According to r2SCAN, K2P2TeO8 (space group No. 100) has a calculated direct band gap of 5.03 eV.

In experiments on Zn3(PO4)2 (C2/c), the volume is 12.80 Å³/atom (diffraction). At the PBEsol level, Zn3(PO4)2 (space group No. 166) shows a cell volume per atom of 9.9 Å3/atom.

At the PBEsol level, VWTc2 (space group Fm-3m) shows a formation energy per atom of -0.17 eV per atom.

According to r2SCAN+rVV10, the (100) face of AgGe2P3 (space group No. 36) has a surface energy σ of 0.76 J m⁻².